Calculations on LiGeTaO5 (C2/c) with PBEsol yield an average volume per atom of 13 Å^3/atom. In the lab, it shows a volume of 12.53 Å³/atom (293 K, diffraction).
With PBEsol, we obtain for rocksalt GeSe an average volume per atom of 21 Å^3/atom. In experiments on GeSe (Pnma), the volume is 22.91 Å³/atom (diffraction).
With PBE, we obtain for C15 LaIr2 an average volume per atom of 19 Å^3/atom. Measurements on it find a volume of 18.92 Å³/atom (diffraction).
With SevenNet-l3i5 (machine-learned potential), we obtain for La2RuVO6 (P4/mmm) (at a pressure of 2.5 GPa) an average volume per atom of 12 Å^3/atom.